* Fe6TlGe [P4/mmm, No. 123]: r2SCAN meta-GGA net moment 1.95 μB/atom
* MnFe5Cd4 [P4/mmm, No. 123]: DFT-LDA net moment 0.95 μB/atom
* Ti2FePd9 [P4/mmm], +4.5% shear strain between [001] and [100]: HSE12s net moment 0.39 μB/atom
* MnCo3 [P-6m2], on the lattice of WCo3: r2SCAN meta-GGA net moment 2.26 μB/atom; vs expt.: unstrained Co0.75Mn0.25 (alloy, Fm-3m): saturation moment per atom = 0.5 μB (magnetisation)
* Mn4P2O9 [Pnma]: HSE06 hybrid DFT net moment 1.33 μB/atom
* Mn3Pb [P63/mmc, No. 194], P = 2 GPa: MS2 net moment 2.87 μB/atom
* Fe6InGe [P4/mmm, No. 123]: HSE06 hybrid DFT (remark: doubtful: it relaxed to a cell whose proportions differ from the given one's by over 8%) net moment 2.14 μB/atom
* MnFe2PdCo2 [P4mm]: GGA-PBEsol (remark: doubtful: it relaxed to a cell whose proportions differ from the given one's by over 8%) net moment 2.09 μB/atom
* MoW3Co8 [P-4m2]: HSE06 hybrid DFT net moment 1.47 μB/atom
* Mg5CuNi2O8 [P4/mmm, No. 123]: OFR2 net moment 0.20 μB/atom
* KMnVF6 [P312, No. 149], -3% (0001) biaxial strain: SCAN0 net moment 0.78 μB/atom
* α-Sr2VO4 [I4/mmm, No. 139], +0.75% (001) biaxial strain: HSE06 hybrid DFT net moment 0.14 μB/atom
* CdFeC2O6 [R-3], spins ferromagnetic: HLE16 net moment 0.40 μB/atom
* HfTi2VO8 [C222, No. 21], under biaxial strain of +1.6% in the (100) plane, other dimensions fixed: SCAN net moment 0.08 μB/atom
* trigonal iron thiogallate, magnetic ordering: ferromagnetic: r²SCAN+rVV10 net moment 0.57 μB/atom
* Ti4CoCu8Al3 [P4/mmm, No. 123]: HISS (remark: doubtful: the cells may be in different spin or electronic states, so their differences needn't come from the stated change) net moment 0.39 μB/atom
* Mn2PdNiSb2 [R3m, No. 160], +2% (0001) biaxial strain: DFT-LDA net moment 1.34 μB/atom
* CsYMnCl6 [P-31m, No. 162]: DD-r²SCANH net moment 0.56 μB/atom
* LaFe3O4 [Pm-3n], on the lattice of LaAg3O4: GGA-PBEsol net moment 1.36 μB/atom
* plutonium monoantimonide (PuSb) [Fm-3m, No. 225], +1.5% (001) biaxial strain: HSE06 hybrid DFT net moment 2.49 μB/atom; vs expt.: unstrained PuSb (Fm-3m): saturation moment per atom = 0.34 μB (single crystal, 5 K, SQUID magnetization)
* LiGaMn2O6 [R3, No. 146], alternating spin-up and spin-down (0001) planes: SCAN net moment 0.00 μB/atom
* Pt3Co4Ge4 [P3m1, No. 156]: GGA-PBEsol net moment 0.14 μB/atom
* ZrMn6GaPb5 [P-6m2, No. 187]: PBEsol+SOC (remark: not the ground state) net moment 1.46 μB/atom
* PuSi [Pnma]: r2SCAN meta-GGA net moment 2.94 μB/atom; vs expt.: saturation moment per atom = 0.165 μB (saturation magnetisation)